rhombohedral Ga4Al3P3Sb4 [R3m], +0.8% biaxial strain in the (0001) plane
functional: GGA-PBEsol
volume: 25.4 Å³ per atom

Y2Ru3Au [R-3m], on the lattice of Y2Ru3Cu
functional: r²SCAN
density of states within about 0.2 eV of the Fermi level: 1.011 states/eV per atom

orthorhombic ordered W0.75Mo0.25S2 [Imm2], -3% biaxial strain in the (010) plane
functional: rev-vdW-DF2
remark: doubtful
mean electron effective mass: 0.47 electron masses

orthorhombic Ti3TaNb2GeSi2 [Amm2]
functional: r²SCAN
formation energy: -0.67 eV per atom

rhombohedral AcOH [R-3m]
functional: r²SCAN+SOC
calculated smallest direct gap: 3.652 eV

monoclinic Ti2SnPtTe8 [P2/m]
functional: rev-vdW-DF2
calculated band gap: 0.00 eV

C20H8F2Mn2O8S2 [P-1]
functional: rVV10
bulk modulus: 12 GPa

Sr3V2O8 [R-3m], +3% biaxial strain in the (0001) plane
functional: GGA-PBEsol
volume: 14.4 Å³ per atom
lab value: unstrained Sr3V2O8 (R-3m): volume 14.10 Å³/atom (diffraction)

orthorhombic TaW3 [Immm]
functional: EAM (force field)
shear modulus (Hill average): 130.2 GPa
Young's modulus (Hill average): 337.2 GPa
Poisson's ratio (Hill average): 0.295
longitudinal speed of sound in a polycrystal: 4.898 km/s
transverse speed of sound in a polycrystal: 2.642 km/s
elastic Debye temperature: 346.3 K

rhombohedral ordered Hf0.75Ti0.25Fe2 [R3m], -0.75% biaxial strain in the (10-10) plane
functional: GGA-PBEsol
remark: doubtful
lattice constant a: 4.841 Å
lattice constant c: 23.48 Å
density: 10.84 g/cm³
mean distance to the nearest neighbour: 2.522 Å
shortest distance from Hf to its first shell of neighbours: 2.760 Å
longest distance from Hf to its first shell of neighbours: 2.980 Å

cubic Cs2RbAsF6 [Fm-3m]
functional: HSE06
calculated band gap: 5.77 eV

orthorhombic Ga6P4SbAs [C222]
functional: HSE06
mean electron effective mass: 0.14 electron masses